Simulation summary

We ran TASK on Fe2In (P-3m1) and found that its calculated energy gap is 0.00 eV.
We ran PET-OMat-S (machine-learned potential) on V2Ni3Pd3 (Pmmm) (superlattice with 1/1 periodicity) and found that its volume per atom is 13.0 Å³/atom.
We ran DFT (PBEsol) on Ta2RhAuCo2Cd2 (P-4m2) (2 + 2 superlattice) and found that its volumetric mass density is 13.71 g cm⁻³, its average nearest-neighbor distance is 2.695 Å, its a-axis lattice constant is 4.116 Å, its unit-cell parameter c is 14.37 Å, its avg. distance from Rh to its 12 NNs is 2.765 Å and its avg. distance from Au to its 12 NNs is 2.818 Å.
We ran DFT (PBEsol) on XA-type Fe2NiAl and found that its formation energy from the elements is -0.28 eV atom⁻¹.
We ran r2SCAN meta-GGA on RbGaAsH (P63mc) and found that its volume per atom is 23.1 Å³/atom.
We ran v2-sregTM on CMo2 (P-3m1) and found that its density of electronic states g(E) within roughly 0.4 eV on either side of the Fermi level is 0.538 states/eV per atom.
When DyCuOTe (P4/nmm) is calculated with DFT (PBEsol), the density of electronic states g(E) within roughly 0.4 eV on either side of the Fermi level is 1.341 states/eV per atom, the spin polarization near EF is -89.58 % and the maximum local spin moment is 4.694 μ_B.
We ran r2SCAN meta-GGA on ZnSiAsP (I212121) (superlattice with 1/1 periodicity) and found that its calculated energy gap is 1.41 eV.
When YScN2 (P4/mmm) (superlattice with 1/1 periodicity) is calculated with DFT (PBEsol), the formation energy from the elements is -1.90 eV atom⁻¹.
When HfGeN2O (I4mm) is calculated with DFT (PBEsol), the volume per atom is 15.2 Å³/atom.
When hcp Y (P63/mmc) is calculated with r2SCAN meta-GGA, the density of electronic states g(E) within roughly 0.4 eV on either side of the Fermi level is 1.640 states/eV per atom.
When Ba2Au2GaSn (P21/c) (superlattice with 2/2 periodicity) is calculated with HSE06 hybrid DFT, the density of electronic states g(E) within roughly 0.4 eV on either side of the Fermi level is 0.503 states/eV per atom.
When Nb2NiPtGe2 (Pmc21) (1 + 1 superlattice) is calculated with DFT (PBEsol), the density of electronic states g(E) within roughly 0.4 eV on either side of the Fermi level is 0.623 states/eV per atom.
In experiments on GaN (F-43m), the C11 is 285 GPa (4.7 K, picosecond acoustics). In experiments on GaN (F-43m), the Young's modulus is 293 GPa (film, Berkovich nanoindentation), the C12 is 149 GPa (film, 515 nm, 295 K, surface Brillouin scattering) and the C44 is 157.7 GPa (film, 515 nm, 295 K, surface Brillouin scattering). In experiments on GaN (P63mc), the Poisson's ratio is 0.23 (biaxial strain, survey of literature data, x-ray lattice strain). In experiments on GaN (wurtzite, P63mc), the shear modulus is 121 GPa (single crystal, indentation). We ran DFT-LDA on zinc-blende GaN (F-43m) and found that its modulus of rigidity (Hill average) is 111.6 GPa, its Hill Young's modulus EH is 281.9 GPa, its C11 is 286.4 GPa, its C12 is 154.9 GPa, its C44 is 159.0 GPa and its VRH Poisson's ratio is 0.264.
When CoAgPtNiAl4 (Pmmm) (superlattice with 1/1 periodicity) is calculated with DFT (PBEsol), the density of electronic states g(E) within roughly 0.4 eV on either side of the Fermi level is 0.437 states/eV per atom, the spin polarization near EF is -6.23 %, the maximum local spin moment is 0.348 μ_B, the modulus of rigidity (Hill average) is 54.52 GPa, the Hill Young's modulus EH is 147.4 GPa and the VRH Poisson's ratio is 0.351.
We ran MACE-MPA-0 (machine-learned potential) on Na2TiAlTe4 (P-3m1) (superlattice with 1/1 periodicity) and found that its modulus of rigidity (Hill average) is 15.25 GPa, its Hill Young's modulus EH is 39.00 GPa, its C11 is 60.76 GPa, its C12 is 22.38 GPa, its C13 is 15.94 GPa and its C33 is 40.91 GPa.
We ran DFT (PBEsol) on CdSiAsP (I212121) (superlattice with 1/1 periodicity) and found that its hole eff. mass (directional harmonic avg.) is 0.196 m_0.
We ran r2SCAN meta-GGA on Nd2MnReGe2 (P-4m2) (superlattice with 1/1 periodicity) (remark: doubtful: the cell isn't fully relaxed) and found that its density of electronic states g(E) within roughly 0.4 eV on either side of the Fermi level is 0.925 states/eV per atom, its spin polarization near EF is 34.25 % and its maximum local spin moment is 3.507 μ_B.
When CoNiIr4Si4 (P-3m1) (superlattice with 1/1 periodicity) is calculated with HSE06 hybrid DFT, the C33 is 457.5 GPa, the C44 is 123.8 GPa, the VRH Poisson's ratio is 0.299, the longitudinal sound velocity vl (polycrystalline) is 5.609 km/s, the transverse elastic wave velocity in the polycrystal is 3.004 km/s and the ΘD (elastic) is 423.1 K.
We ran r2SCAN meta-GGA on BaAuSn (Pnma) and found that its formation energy from the elements is -0.75 eV atom⁻¹.
We ran r2SCAN meta-GGA on ordered In0.5Ga0.5P0.5As0.25Sb0.25 (P-4) (superlattice with 2/2 periodicity) and found that its CBM effective mass is 0.05 m_0.
When TiGeO4 (Cmmm) (1 + 1 superlattice) is calculated with HSE06 hybrid DFT, the calculated energy gap is 2.95 eV.
We ran PBEsol+D3 on NaLiPbGeBr3Cl3 (R3) (1 + 1 superlattice) and found that its hole eff. mass (directional harmonic avg.) is 2.250 m_0.
When HfTiS4 (P-3m1) (2 + 2 superlattice) is calculated with v2-sregTM, the density of electronic states g(E) within roughly 0.4 eV on either side of the Fermi level is 0.388 states/eV per atom.